Computed values

dolomite-type BaSn(BO3)2; r²SCANh, of the electrons alone, at long wavelengths; birefringence Δn 0.094; refractive index n 1.719
Zn2InCr3S8 (space group R-3m); HSE06, on the structure from r²SCAN, of the electrons alone, at long wavelengths; birefringence Δn 0.073; refractive index n 2.670
KC2O2N5 (space group P-1); r²SCAN, of the electrons alone, at long wavelengths; birefringence Δn 0.267; refractive index n 1.636
Sc2S3 (space group Fddd); r²SCAN, of the electrons alone, at long wavelengths; birefringence Δn 0.044; refractive index n 2.660
Ca2FeAlPO3 (space group P4/nmm); PBEsol+U, on the structure from r²SCAN+U, of the electrons alone, at long wavelengths; birefringence Δn 1.203; refractive index n 3.145
Y2ZnO4 (space group C2/m); r²SCANh, of the electrons alone, at long wavelengths; birefringence Δn 0.057; refractive index n 1.901
Zn2GeO4 (space group Pnma); HSE06, of the electrons alone, at long wavelengths; birefringence Δn 0.013; refractive index n 1.751 [measured: Zn2GeO4 (R-3): refractive index = 1.769 (at 589 nm, middle principal value)]
ZnHfN2 (space group P3m1); r²SCANh, of the electrons alone, at long wavelengths; birefringence Δn 0.233; refractive index n 2.642
ilmenite NaSbO3; r²SCANh, of the electrons alone, at long wavelengths; birefringence Δn 0.190; refractive index n 1.729 [measured: size of the birefringence = 0.21 (at 589 nm, optically negative, rotary compensator), refractive index = 1.75 (powder, commercial grade, about 95% pure)]
CaLaFeMoO6 (space group Pc); HSE06, on the structure from r²SCAN+U, of the electrons alone, at long wavelengths; birefringence Δn 0.163; refractive index n 2.576
KCaSiO3(OH) (space group P21); r²SCANh, of the electrons alone, at long wavelengths; birefringence Δn 0.013; refractive index n 1.614
Cd2Si2AsP3 (space group C2); r²SCAN, of the electrons alone, at long wavelengths; birefringence Δn 0.049; refractive index n 3.164
ZrMo2O8 (space group C2/c); HSE06, of the electrons alone, at long wavelengths; birefringence Δn 0.064; refractive index n 2.039
CaHf15O31 (space group P1); r²SCAN, of the electrons alone, at long wavelengths; birefringence Δn 0.066; refractive index n 2.103
Ta2O5 (space group C2); r²SCANh, of the electrons alone, at long wavelengths; birefringence Δn 0.322; refractive index n 2.263 [measured: Ta2O5 (phase not stated): refractive index = 2.24 (single crystal, at 514.5 nm)]
Zr3SnO8 (space group P1); r²SCAN, of the electrons alone, at long wavelengths; birefringence Δn 0.096; refractive index n 2.167
Ca4FeAl5Si6O24(OH)2 (space group Pm); HSE06, on the structure from r²SCAN+U, of the electrons alone, at long wavelengths; birefringence Δn 0.008; refractive index n 1.714
marcasite LiO2 (space group Pnnm); HSE06, on the structure from r²SCAN, of the electrons alone, at long wavelengths; birefringence Δn 0.134; refractive index n 1.655
Li2ZrN2 (space group P-3m1); r²SCAN, of the electrons alone, at long wavelengths; birefringence Δn 0.549; refractive index n 2.610
LaZrSbO6 (space group P312); PBE0, of the electrons alone, at long wavelengths; birefringence Δn 0.123; refractive index n 1.910
β-LiGaO2; r²SCAN, of the electrons alone, at long wavelengths; birefringence Δn 0.032; refractive index n 1.763 [measured: refractive index = 1.7433 (at 1064 nm, greatest principal value)]
CuGa2AsS2 (space group I-4m2); r²SCAN, of the electrons alone, at long wavelengths; birefringence Δn 0.008; refractive index n 3.068
Al7BN8 (space group Cm); r²SCAN, of the electrons alone, at long wavelengths; birefringence Δn 0.037; refractive index n 2.084
Mg4Ta2O9 (space group P21/c); HSE06, of the electrons alone, at long wavelengths; birefringence Δn 0.042; refractive index n 1.938
Sr2MnHfO6 (space group I4/m); HSE06, on the structure from r²SCAN, of the electrons alone, at long wavelengths; birefringence Δn 0.004; refractive index n 2.211
Be2Sn2As3P (space group C2); r²SCANh, of the electrons alone, at long wavelengths; birefringence Δn 0.103; refractive index n 3.219
ilmenite MgTiO3; r²SCAN, of the electrons alone, at long wavelengths; birefringence Δn 0.272; refractive index n 2.094 [measured: refractive index = 2.19 (geikielite (hexagonal), mean index)]
Hf3SnO8 (space group P1); r²SCANh, of the electrons alone, at long wavelengths; birefringence Δn 0.077; refractive index n 2.064
SrCu3Sn4O12 (space group Im-3); HSE06, on the structure from r²SCAN+U, of the electrons alone, at long wavelengths; birefringence Δn 0.000; refractive index n 2.068
Ba3CdNb2O9 (space group P-3m1); r²SCAN, of the electrons alone, at long wavelengths; birefringence Δn 0.033; refractive index n 2.149
NaInSe2 (space group I-42d); r²SCAN, of the electrons alone, at long wavelengths; birefringence Δn 0.002; refractive index n 2.216
CuZn2GaTe4 (space group I-42m); r²SCAN, of the electrons alone, at long wavelengths; birefringence Δn 0.023; refractive index n 3.061